## Cu2Gd2S5 (space group P4_2/m)
PET-OMat-S (machine-learned potential) results
elastic constant C44: 2.08 GPa
Poisson's ratio (Hill average): 0.414

## Al4CuNiRh2 (space group Amm2), under 5 GPa pressure
DFT-PBEsol results
volume: 12.5 Å³ per atom

## L12-ordered Fe3Pt
DFT-r2SCAN results
largest spin moment on one atom: 3.146 μB
expt.: ordered moment 2.7 μB (ordered fcc, for Fe)

## BiLi3Se4 (space group I4/mmm)
DFT-PBEsol results
formation energy: -0.63 eV per atom

## anatase-type stannic oxide (space group I4_1/amd)
DFT-PBEsol results
volume: 13.8 Å³ per atom
expt.: SnO2 (P42/mnm): volume 11.91 Å³/atom (diffraction)

## AuGaTe2 (space group I-42d)
DFT-HSE06 results
remark: doubtful: the gap is so narrow that the bands may be inverted
mean electron effective mass: 0.02 electron masses

## Co4Ti3V (space group P4/mmm)
DFT-r2SCAN results
density of states within about 0.2 eV of the Fermi level: 0.571 states/eV per atom
spin polarisation near the Fermi level: 66.26 %
largest spin moment on one atom: 1.407 μB

## CuGa2Ta (space group P4/mmm)
DFT-r2SCAN results
lattice constant a: 3.926 Å
lattice constant c: 3.783 Å
density: 10.93 g/cm³
mean distance to the nearest neighbour: 2.726 Å